Computed values

MnV2SbO8 in Cmmm by r²SCAN+U → nearest neighbours (V–O) 1.88 Å, nearest neighbours (Mn–O) 1.94 Å, nearest neighbours (Sb–O) 1.95 Å
MgHfRhCu in F-43m by DFT (r2SCAN) → energy of formation -0.46 eV/atom
CaZnSb2 in Pnma by r²SCAN+rVV10 → field gradient Vzz (Ca) 0.47 ×10²¹ V/m², field gradient's asymmetry (Ca) 0.38, quadrupole coupling size (Ca) 0.460 MHz, highest NQR line (Ca) 0.097 MHz, field gradient Vzz (Zn) -1.29 ×10²¹ V/m², field gradient's asymmetry (Zn) 0.20
Ag3VSe4 in P-43m by r²SCAN+rVV10 → mean electron mass 4.80 m_e
C13H12O6 in P21 by hybrid DFT (HSE06) → calculated least direct gap 5.05 eV, calculated band gap with spin-orbit coupling 5.04 eV
Ba2Ti11O24 in P1 by DFT (r2SCAN) → electron mass (along c) 2.8 m_e
silicon in Cm by DFT (r2SCAN) → bulk modulus 87 GPa; vs lab value: Si (Fd-3m): bulk modulus 99 GPa (experimental reference value)
TbTmGeI2 in P3m1 by r²SCAN+rVV10 shifted to the HSE06 gap (remark: 4f levels left out) → calculated onset above band gap 0.48 eV, onset of direct absorption at 10 per μm 0.99 eV, direct absorption at 589 nm 29 per μm, efficiency of an ideal solar cell 0.5 μm thick by direct absorption 9.5 %
Rb3H2(BH4) in Cmc21 by r²SCAN shifted to the HSE06 gap → refractive index at long wavelengths 1.56, electronic permittivity 2.43, refractive index at 589 nm 1.59, birefringence at long wavelengths 0.008, birefringence at 589 nm 0.012, Abbe number 23
Ba3Pt3In in C2/m by DFT (r2SCAN) → states at the Fermi level 0.46 per eV per atom
SrCa2S3 in Immm by DFT (r2SCAN) → nearest neighbours (Ca–S) 2.84 Å, nearest neighbours (Sr–S) 2.92 Å
Y4CTeSe2 in P2/m by DFT (r2SCAN) → states at the Fermi level per eV per atom of its element (Y 4d) 0.55, states at the Fermi level per eV per atom of its element (C 2p) 0.071, states at the Fermi level per eV per atom of its element (Te 5s) 0.004, states at the Fermi level per eV per atom of its element (Te 5p) 0.078, states at the Fermi level per eV per atom of its element (Se 4p) 0.067
La4RhSn2 in P21/m by DFT (r2SCAN) → resistivity times mean free path along worst axis 107 ×10⁻¹⁶ Ω m², spin polarisation of current 17 %
Ca6TeS4 in Cmcm by r²SCAN+rVV10 → energy of formation -2.07 eV/atom
β-iron(II) selenide in P4/nmm by r²SCAN+rVV10 → energy of formation -0.38 eV/atom; vs lab value: formation enthalpy -75.3 kJ/mol (298 K)
Sn3O(PO4)3 in P21/m by DFT (r2SCAN) → mean Bader basin volume (Sn) 12.5 Å³, mean Bader basin volume (P) 2.9 Å³, mean Bader basin volume (O) 16.5 Å³
Ca2Pd4Sn3Sb in P-4m2 by DFT (r2SCAN) → energy of formation -0.69 eV/atom
LiLaPdGe2 in I-4m2 by DFT (r2SCAN) → reflectance (450 nm) 42 %, reflectance (550 nm) 42 %, reflectance (633 nm) 45 %, reflectance (650 nm) 45 %
RbAg2Hg2F7 in Immm by DFT (r2SCAN) → distance to the next valence band 0.00 eV
normal spinel magnesium aluminate by DFT (r2SCAN) → r2SCAN gap without the coupling 6.20 eV
ScPuF6 in Fm-3m by DFT (r2SCAN) → sizes of spin moments (with spin-orbit coupling, Pu) 4.23 μB, net spin moment (with spin-orbit coupling) 4.85 μB per formula unit
UCuSb2 in P21/m by DFT (r2SCAN) → nearest neighbours (Cu–Sb) 2.65 Å, nearest neighbours (Sb–Sb) 3.05 Å, nearest neighbours (U–Cu) 3.18 Å
Na5CeS4 in Immm by r²SCAN+rVV10 → mean electron mass 14.00 m_e
Ni2RhPt in I4/mmm by DFT (r2SCAN) → interband ε2 (3 eV) 12, interband ε2 (5 eV) 4.9
NbO2 in I41/amd by DFT (r2SCAN) → volume 11.8 Å³/atom; vs lab value: NbO2 (I41/a): volume 11.68 Å³/atom (diffraction)
ZrRhIn5 in P4/mmm by DFT (r2SCAN) → electrons per atom (filled shells, Zr 4d) 3.3, band centre from the Fermi level (filled shells, Zr 4d) -2.30 eV, electrons per atom (filled shells, Rh 4d) 8.5, band centre from the Fermi level (filled shells, Rh 4d) -2.77 eV, electrons per atom (filled shells, In 5s) 1.0, band centre from the Fermi level (filled shells, In 5s) -6.35 eV
AgHgI2 in P-1 by r²SCAN+rVV10 → elastic constant (C44) 7.6 GPa, elastic constant (C55) 8.1 GPa, elastic constant (C66) 10.4 GPa, elastic constant (C14) -0.5 GPa, elastic constant (C15) -0.5 GPa, elastic constant (C16) 3.0 GPa
Cs2Sb in Pnma by r²SCAN+rVV10 → mean electron mass 0.47 m_e
AgRh5Se8 in F-43m by DFT (r2SCAN) → net moment 0.00 μB/atom
HgIn2NpBr6 in R3 by r²SCAN+U → electrons per atom (filled shells, Np 5f) 3.8, band centre from the valence band top (filled shells, Np 5f) -2.00 eV, electrons per atom (filled shells, Br 4p) 5.3, band centre from the valence band top (filled shells, Br 4p) -2.42 eV
ErCuIn in P-62m by DFT (r2SCAN) → permittivity at 633 nm (ε1) -1.5, permittivity at 633 nm (ε2) 16
NaMgHgF5 in C2/c by r²SCAN shifted to the HSE06 gap → refractive index at long wavelengths 1.49, electronic permittivity 2.22, refractive index at 589 nm 1.51, birefringence at long wavelengths 0.062, birefringence at 589 nm 0.069, Abbe number 42